First-principles data

HSE06 hybrid DFT gives B1 Cu1 S2 [P-4m2] a calculated minimum direct band gap of 1.88 eV. As measured, B1 Cu1 S2 (I-42d) has a band gap of 3.61 eV (powder, UV-Vis diffuse reflectance).

r2SCAN meta-GGA predicts that Cr2 Ga1 K1 O8 [C2/m] has an average volume per atom of 15 Å³ per atom.

DFT-LDA predicts that As3 Ir1 Si5 [P1] has a total magnetic moment per atom of 0.0 μB per atom.

HSE06 hybrid DFT predicts that lithium metagallate [I-42d] has a formation enthalpy of -2.1 eV/atom.